DFT results

Ga4CuPdTi2 (Amm2), using the Ti2PdAuGa4 cell parameters; WC; electronic density of states near the Fermi level (within about 0.2 eV) 0.690 states/eV per atom
C18H22As2O4 (P-1); r²SCAN+D3(BJ); atomic volume 9.9 A^3/atom
VSi2 (Pnma); MS0; atomic volume 13.5 A^3/atom [expt.: VSi2 (P6422): volume 12.82 Å³/atom (diffraction)]
HgPb3Se4 (P4/mmm); GFN1-xTB (tight binding); bulk modulus 87 GPa